Computed values

Ba3PtO4 (I4/mmm) / r2SCAN / theoretical smallest direct gap: 2.177 eV
Ca2TaNO3 (Cmcm) / GW (G0W0@r2SCAN) / theoretical smallest direct gap: 2.159 eV
ZnTeO4 (P2/c), (010) plane strained biaxially by +1.2% / HSE06 / theoretical smallest direct gap: 3.046 eV / energy relative to the unstrained cell: 2.711 meV/atom / mean in-plane stress, positive in tension: 3.202 GPa
MgZn2O3 (P-3m1) / HSE06 / theoretical smallest direct gap: 3.696 eV [experiment: MgZn2O3 (alloy, P63mc): band gap 3.99 eV (film, optical transmission)]
RbScGeBr6 (P312) / HSE06 / theoretical smallest direct gap: 3.882 eV
scheelite-type YVO4 (I41/a), -1% biaxial strain in the (100) plane / HSE06 / theoretical smallest direct gap: 4.365 eV [experiment: unstrained YVO4 (I41/amd): band gap 3.8 eV]
K2ZnGeO4 (I-4) / BLYP+U / theoretical smallest direct gap: 3.015 eV
ScInGa2N4 (C2/m), on the lattice of ScInAl2N4 / B3PW91 / theoretical smallest direct gap: 3.659 eV
zinc-blende GaSb (F-43m) / HISS / theoretical smallest direct gap: 1.145 eV [experiment: band gap 0.67 eV (direct)]
HgN2 (C2/m) / PBEsol (remark: doubtful: two programs disagree under PBEsol) / theoretical smallest direct gap: 1.111 eV
Sr4B2O6BrCl (P3m1), on the lattice of Ba4B2O6BrCl / DD-r2SCANH / theoretical smallest direct gap: 6.499 eV
MgZn5Se6 (Pmm2) / PBEsol+D3 / theoretical smallest direct gap: 1.345 eV
vacancy-ordered double perovskite Rb2SnBr6 (Fm-3m), +2.25% biaxial strain in the (001) plane, other dimensions held / rSCAN / theoretical smallest direct gap: 1.687 eV
SnSi3 (Pmmn), -3% uniaxial strain along [010] / r2SCAN / theoretical smallest direct gap: 0.564 eV
Li7TaO6 (R3), uniaxial strain ∥ [0001]: +2.4% / WC / theoretical smallest direct gap: 4.581 eV
MgOF (C2/m) / HSE06 / theoretical smallest direct gap: 6.391 eV
YScGaN3 (P3m1) / ωB97X / theoretical smallest direct gap: 7.667 eV
Cd4MgBeSe5Te (Cm) / HSE06 / theoretical smallest direct gap: 1.766 eV
Ba2AgCuSb2 (P-6m2) / HSE06 / theoretical smallest direct gap: 0.939 eV / hole mass (harmonic mean over directions): 0.117 m_e / shear modulus (Hill average): 29.68 GPa / Young's modulus (Hill average): 72.44 GPa / elastic constant C11: 98.86 GPa / elastic constant C12: 28.78 GPa
2H-MoTe2 (P63/mmc) / HISS+SOC / theoretical smallest direct gap: 1.247 eV [experiment: smallest direct gap 1.03 eV (room-temperature photoluminescence)]
AgAlS2 (P-4m2) / r2SCAN / theoretical smallest direct gap: 2.089 eV [experiment: AgAlS2 (chalcopyrite, I-42d): band gap 3.13 eV]
CdZn3Se4 (P-43m) / DD-r2SCANH / theoretical smallest direct gap: 2.311 eV [experiment: CdZn3Se4 (alloy, F-43m): band gap 2.46 eV (film, 15 K, photoluminescence)]
Al2SeSBr2 (P-1) / HSE06+D3 / theoretical smallest direct gap: 4.310 eV
KYO2 (P63/mmc) / PBE0 / theoretical smallest direct gap: 6.452 eV